Computed values

Within vdW-DF2, C₁₅H₁₅N₃O₂ in P1̄ (under 2 GPa) is found to have a mean atomic volume of 9 Å³/atom. When C15H15N3O2 (P-1) at ambient pressure is measured, the volume is 9.46 Å³/atom (120 K, diffraction).

Within optB86b-vdW+SOC, Pu₄As₃P in Pm3̄m is found to have a total magnetic moment per atom of 2.3 μB per atom.

Within r2SCAN, MgZn₅S₄Te₂ in R3 is found to have a median energy of optical transitions of 6.013 eV.

AgVS₂ in R3m was studied in PBEsol, where its mean atomic volume equals 16 Å³/atom.

Sc5GeSeS4 in C2/m (+2.4% biaxial strain in the (010) plane) was studied in LDA, where its average DOS within approximately ±0.4 eV of the Fermi level equals 0.244 states/eV per atom.

Within MACE-MPA-0 (machine-learned potential), BaZrN₂ in R3̄m ((101̄0) plane strained biaxially by +1.6%) is found to have a strain energy Es of 6.785 meV/atom and an average in-plane stress (σxx + σyy)/2 (tensile > 0) of 4.040 GPa.

Within PBEsol+DMFT, Na6CrS4 in P63mc is found to have a maximum dynamically screened moment of a d shell in the paramagnetic state of 3.857 μ_B and a largest instantaneous d-shell magnetic moment of 3.961 μ_B.

Fe2Co2Sn in R-3m was studied in PBEsol, where its ρ equals 9.269 g/cm3, its mean nearest-neighbour distance equals 2.472 Å, its unit-cell parameter a equals 4.094 Å, its unit-cell parameter c equals 12.89 Å and its average distance from the Sn site to its 14 nearest neighbors equals 2.706 Å.

Within PBEsol+DMFT, Mn2Pd3Ni in C2/m is found to have a maximum dynamically screened moment of a d shell in the paramagnetic state of 3.936 μ_B and a largest instantaneous d-shell magnetic moment of 4.028 μ_B.

RbTlCu₂H₄ in F4̄3m was studied in PET-OMat-S (machine-learned potential) (remark: without LO-TO splitting), where its maximum zone-center phonon frequency (no LO-TO splitting) equals 1681 cm-1.

La₄Zn₃Cu in Pmm2 was studied in PET-OMat-S (machine-learned potential) (remark: without LO-TO splitting), where its maximum zone-center phonon frequency (no LO-TO splitting) equals 160 cm-1.

MgHg3Te4 in P-43m was studied in MACE-MPA-0 (machine-learned potential), where its bulk modulus B equals 36 GPa.

Within HSE06, Hf2MnTe4 in C2/m is found to have a total magnetic moment per atom of 0.6 μB per atom.

Within AM05, PtTe₅ in Cmmm (remark: doubtful: it includes the strain energy of another functional's geometry) is found to have a ΔEf of -0.1 eV atom⁻¹.

BiS₂ in C2/m (uniaxially strained by -1.6% along [001]) was studied in evGW0@r2SCAN, where its theoretical band-gap energy equals 1.5 eV. Experimentally, BiS2 (monoclinic high-pressure phase, C2/m) has a band gap of 1.1 eV (powder, UV-Vis-NIR spectroscopy).

Rh₃Ir₅ in I4̄m2 was studied in PET-OMAD-S (machine-learned potential), where its C44 equals 258.9 GPa, its Poisson's ratio (Voigt–Reuss–Hill average) equals 0.233, its vL (polycrystal) equals 5.864 km s⁻¹, its transverse sound velocity vt of the polycrystalline aggregate equals 3.458 km s⁻¹ and its Debye temperature from elastic constants equals 475.2 K.

Within r2SCAN, Ag₂ZnSnS₄ in Aem2 (remark: doubtful: it includes the strain energy of another functional's geometry) is found to have a total-energy difference E − E(ordered I4̄2m) of -3.726 meV/atom.

Rb₂TlLuCl₆ in P4/mmm was studied in r2SCAN, where its CBM effective mass equals 0.89 m₀.

Within HSE06, AuSn4InSb4 in P2 is found to have a theoretical band-gap energy of 0.0 eV.

Within LDA (VWN), UPdSb₂ in P4/nmm is found to have an average DOS within approximately ±0.4 eV of the Fermi level of 1.851 states/eV per atom and a largest local spin magnetic moment μ_spin of 1.693 μ_B.

Ta₃Nb₂Ni in Cmmm (fixed Ta₃V₂Ni cell) was studied in SCAN+rVV10, where its average DOS within approximately ±0.2 eV of the Fermi level equals 0.758 states/eV per atom.

Within PET-OMAD-S (machine-learned potential), In2Sb2Se3Te3 in P2/m (remark: doubtful: it includes the strain energy of another functional's geometry) is found to have a ΔEf of -0.3 eV atom⁻¹.

NbW₆Mo in P4/mmm was studied in SevenNet-l3i5 (machine-learned potential), where its G_VRH equals 75.20 GPa, its polycrystalline Young's modulus (Hill) equals 206.6 GPa, its C11 equals 373.4 GPa, its C12 equals 219.2 GPa, its C13 equals 223.4 GPa and its C33 equals 367.3 GPa.

Sc₂NbSbO₈ in Cmmm (fixed Sc₂BiSbO₈ cell) was studied in mTASK, where its theoretical lowest direct bandgap equals 2.662 eV.

Co5Ru2 in C2/m was studied in N12, where its average DOS within approximately ±0.2 eV of the Fermi level equals 1.547 states/eV per atom, its spin polarization near the Fermi level equals -10.32 % and its largest local spin magnetic moment μ_spin equals 0.795 μ_B.

PbCd2Se2Te in P3m1 was studied in PBEsol, where its mean atomic volume equals 26 Å³/atom.

Within QSGW, CS₂ in Cmce is found to have a theoretical lowest direct bandgap of 6.495 eV.

Within PET-OMat-S (machine-learned potential), V₄Nb₄Mo in I4/mmm is found to have a mean atomic volume of 16 Å³/atom.

AgCN in R3m was studied in HSE06+D3, where its unit-cell parameter a equals 6.319 Å, its unit-cell parameter c equals 5.237 Å, its ρ equals 3.683 g/cm3, its mean nearest-neighbour distance equals 1.447 Å, its shortest C–neighbor distance in the first coordination shell equals 1.159 Å and its longest C–X distance (X = first-shell neighbor) equals 1.159 Å. When it is measured, a = 6.01, c = 5.27 Å (R3m) and the density is 3950 kg/m³, or 3.95 g/cm³ (298 K).

NaCl-type LaS (fixed ThS cell) was studied in r2SCAN, where its bulk modulus B equals 121 GPa. Experimentally, unstrained LaS (Fm-3m) has a bulk modulus of 89 GPa (powder, synchrotron X-ray diffraction in a diamond anvil cell).

Within revTPSS, Cu10AlIn in P-62m is found to have an average DOS within approximately ±0.4 eV of the Fermi level of 0.280 states/eV per atom.

Co₆Li₂CdSi₃ in Cmmm was studied in PET-OMat-S (machine-learned potential), where its G_VRH equals 76.54 GPa, its polycrystalline Young's modulus (Hill) equals 190.6 GPa, its Poisson's ratio (Voigt–Reuss–Hill average) equals 0.245, its vL (polycrystal) equals 5.834 km s⁻¹, its transverse sound velocity vt of the polycrystalline aggregate equals 3.391 km s⁻¹ and its Debye temperature from elastic constants equals 493.0 K.